[r2SCAN+D3(BJ)] 2H-germanium carbide, pressurized to 1.5 GPa: average volume per atom = 12 Å³ per atom
[PET-OMat-S (machine-learned potential)] CaSn2Pb [P4/mmm]: bulk modulus B0 = 42 GPa
[r2SCAN+D4] α-cristobalite silicon dioxide [#92], pressurized to 8 GPa: computed minimum direct energy gap = 6.828 eV [experiment: SiO2 (P42/mnm) at ambient pressure: optical gap = 8.75 eV (single crystal, 290 K, optical absorption threshold)]
[DFT (PBE)] KNaH2S2 [#6], biaxially strained by -1% in the (001) plane (remark: doubtful): a = 4.184 Å
[HSE03] Zn4SSe2Te [Pmm2], +2% uniaxial strain along [100], other dimensions held: computed band gap = 1.8 eV
[DFT (PBEsol)] HfTaSe2Te2, atomically thin sheet: density of states within about 0.2 eV of the Fermi energy = 0.463 states/eV per atom
[PET-OMAD-S (machine-learned potential)] NbSiC2 [#160]: bulk modulus B0 = 196 GPa
[HSE06@PBE] MgZnSe2 [#8]: computed band gap = 2.8 eV
[PBE+U] Mn2ZrO4 [#95]: formation enthalpy = -2.8 eV atom⁻¹
[MACE-MPA-0 (machine-learned potential)] MnCo2Pt3Ni2 [P4mm]: lowest ω_opt(Γ) (< 0 if imaginary) = 54.44 cm⁻¹
[HSE06@PBE] wurtzite beryllia, +1.6% [0001] uniaxial strain: computed minimum direct energy gap = 9.362 eV [experiment: unstrained BeO (P63mc): band gap = 10.59 eV (ground-state structure, not zinc-blende; at Γ)]
[HSE06@PBE] Ga3Al3As2N4 [Cm]: computed band gap = 2.6 eV
[PET-OMat-S (machine-learned potential)] Sc3InAlN5 [#160], +1% [1-100] uniaxial strain: strain energy per atom = 1.021 meV/atom, σ (uniaxial, tension positive) = 2.901 GPa
[r2SCAN meta-GGA] Pb2TeO5 [#12]: CBM effective mass = 0.60 m_e
[r2SCAN meta-GGA] H2FeO2, atomically thin sheet: a = 3.229 Å, thickness t measured between outermost atomic centres = 3.969 Å, minimum first-shell distance around Fe = 2.127 Å, longest Fe–neighbour distance in the first coordination sphere = 2.127 Å
[DFT-LDA] SrGa2TiO6 [#155], at the lattice parameters of SrAl2TiO6: CBM effective mass = 1.12 m_e